DFT results

[r²SCAN] LiNaMoSe4 (I-4): volume = 32.2 Å^3/atom
[LAK] triclinic BaBO3 (P1): computed band-gap energy = 4.01 eV
[MACE-MPA-0 (machine-learned potential)] trigonal K2CrO2 (P-3m1): lowest optical phonon frequency at Γ (imaginary shown as negative) = -81.28 1/cm
[GGA-PBEsol] La2TiTe (R-3m), on the lattice of La2IrTe: lowest optical phonon frequency at Γ (imaginary shown as negative) = 79.13 1/cm
[r2SCAN+D3(BJ)-ATM+SOC] Cu6MgAl (Fm-3m): computed band-gap energy = 0.00 eV
[r²SCAN] epsilon-Ag3Sn (Pmmn), -2% biaxial strain in the (001) plane: density of states within about 0.2 eV of the Fermi energy = 0.271 states/eV per atom, strain energy = 5.372 meV atom⁻¹, direction-averaged in-plane stress σip (positive for tension) = -2.163 GPa
[GGA-PBEsol] BaNiO3 (P63mc), +2.4% uniaxial strain along [1-100] (remark: doubtful): low-frequency dielectric constant = 28.0
[rev-vdW-DF2] antiperovskite Ca3SnO, -4.5% uniaxial strain along [111], other dimensions held: strain energy = 19.50 meV atom⁻¹, uniaxial stress σ (positive in tension) = -6.454 GPa
[HSEsol] FeSi2 (Fm-3m), +0.5% biaxial strain in the (111) plane: volume = 12.3 Å^3/atom [measured: unstrained FeSi2 (P4/mmm): volume = 12.47 Å³/atom (diffraction)]
[r²SCAN] orthorhombic InAl2PAs2 (Imm2), at 2 GPa: largest Al–ligand distance in the first coordination shell = 2.442 angstrom, volume strain εV = -2.530 %
[GGA-PBEsol] Na3PS3 (R3m): Hill shear modulus = 8.56 GPa, Hill-averaged Young's modulus = 22.85 GPa, single-crystal elastic constant C11 = 32.16 GPa, single-crystal elastic constant C12 = 8.39 GPa, single-crystal elastic constant C13 = 22.36 GPa
[DD-RSH-CAM] InPO4 (Cmcm), on the lattice of BiPO4: computed minimum direct band gap = 4.739 eV